| crystal | space group | case | method | remark | result | measured |
|---|---|---|---|---|---|---|
| W2MoReS8 | P3m1 | - | LAK | - | density of states within about 0.4 eV of the Fermi level 0.235 states/eV per atom | - |
| AgCuAl | R3m | - | r²SCAN | doubtful: it includes the strain energy of another functional's geometry | energy of formation -0.02 eV per atom | - |
| AlGa5P3As3 | P3m1, trigonal | P = 4.5 GPa | PBE0@PBE | - | calculated band gap 2.53 eV | - |
| SiO2 | Ima2, orthorhombic | uniaxial strain ∥ [100]: +1.5% | PBEsol | - | volume 18.2 Å³ per atom | unstrained SiO2 (P3121): volume = 12.58 Å³/atom (diffraction) |
| Ti2GeO | Cmmm, orthorhombic | - | PBE | - | density of states within about 0.2 eV of the Fermi level 0.359 states/eV per atom; mean Fermi velocity 3.596 10⁵ m/s | - |
| SiHfO4 | Cmmm, orthorhombic | - | PBEsol | - | density 7.414 g/cm³; mean distance to the nearest neighbour 1.848 Å; lattice constant a 6.329 Å; lattice constant b 6.501 Å; lattice constant c 2.945 Å; mean distance from the Si site to its 6 nearest neighbours 1.841 Å | SiHfO4 (tetragonal, I41/amd): density = 7 g/cm³ (298 K) |
| hexagonal-diamond Ge | P63/mmc | -2.4% biaxial strain in the (10-10) plane | LDA | doubtful: the k-mesh, or the interpolation on it, may be too coarse; without LO-TO splitting | top optical phonon 305 cm⁻¹ | unstrained Ge (4-layer polytype, P63/mmc): highest zone-centre phonon = 299 cm⁻¹ (powder, Raman) |
| TaNO | C2/m, monoclinic | uniaxial strain ∥ [100]: +1.6% | PBEsol | - | hole mass (harmonic mean over directions) 1.097 m_e; energy relative to the unstrained cell 2.564 meV/atom; uniaxial stress, positive in tension 3.949 GPa | - |